DFT results

| crystal | space group | system | theory | atomic volume [Å³ per atom] | measured |
|---|---|---|---|---|---|
| C5H8O3S2 | P21/c | at 1 GPa | rVV10 | 10 | C5H8O3S2 (P21/c) at ambient pressure: volume 11.37 Å³/atom (150 K, diffraction) |
| Zr2MoGe2 | P4/mbm | - | MACE-MPA-0 (machine-learned potential) | 18 | - |
| NbSe2 | P6_3mc | +1% strain applied along the [11-20] axis | rev-vdW-DF2 | 22 | unstrained NbSe2 (P-6m2): volume 22.24 Å³/atom (diffraction) |
| BaZnO2 | P3_121 | +2% strain applied along the [0001] axis | rigid-ion Morse (force field) | 17 | unstrained BaZnO2 (P3121): volume 17.00 Å³/atom (diffraction) |
| Lu2O | P-3m1 | - | DFT-PBEsol | 18 | - |
| MgCd2HgS4 | I-42m | - | rMS-RPBEl | 26 | - |
| Zr3NbAl2C2 | P3m1 | - | DFT-PBEsol | 16 | - |
| Ga2Al2NP3 | P3m1 | - | PET-OMat-S (machine-learned potential) | 18 | - |
| AgCuAl2Se4 | I-42m | - | PET-OMAD-S (machine-learned potential) | 23 | - |
| In2TeS4 | C2/m | - | HSE06+D3 | 27 | - |
| Pb3CdTe4 | R-3m | biaxial ε_∥ = +1.2%, (0001) plane | DFT-PBEsol | 32 | - |
| Nb | Im-3m | -1.6% biaxial strain in the (110) plane | DFT-PBEsol | 17 | unstrained Nb (Im-3m): volume 18.07 Å³/atom (diffraction) |
| Sc5SeS4 | Immm | - | DFT-HSE06 | 18 | - |
| Na2TlBr3 | Immm | - | DFT-r2SCAN | 30 | - |
| W2FeB2 | P4/mbm | +1.5% strain applied along the [001] axis | DFT-PBEsol | 10 | - |
| TaNbS4 | R3m | - | optB86b-vdW | 19 | - |
| SrCa3Zn2N2As2 | Pm | - | DFT-PBEsol | 20 | - |
| Fe2PdAl2B2 | Cmmm | - | DFT-PBEsol | 10 | - |
| Rb4AuI2Cl | Cmmm | - | DFT-r2SCAN | 46 | - |
| HfTaMo2Ge2 | P4mm | - | LAK | 17 | - |
| VRh | P4/mmm | - | DFT-HSE06 | 13 | volume 13.58 Å³/atom (diffraction) |
| FeMnO3 | P2_1/m | 4 GPa | DFT-PBEsol | 10 | - |
| Rb2WBr6 | Fm-3m | - | DFT-r2SCAN | 32 | volume 32.06 Å³/atom (diffraction) |
| Sr2Cu2BiSb | P-4m2 | - | DFT-PBEsol | 26 | - |